[DFT-HSE06] Si5Ge4Sn in C2, monoclinic, neutral tin vacancy, 40-atom supercell: computed largest spacing between adjacent energy levels near the Fermi level = 0.313 eV, computed HOMO-LUMO energy gap ΔEHL = 0.000 eV
[DFT-HSE06] Ag2BiO3 in Pnn2, orthorhombic, substitutional gold on the silver site (3-fold site), substituted fraction x = 1/8 (remark: doubtful): computed largest spacing between adjacent energy levels near the Fermi level = 2.082 eV [expt.: undoped Ag2BiO3 (orthorhombic Pnn2): band gap = 1.25 eV (ceramic, spectroscopic ellipsometry)]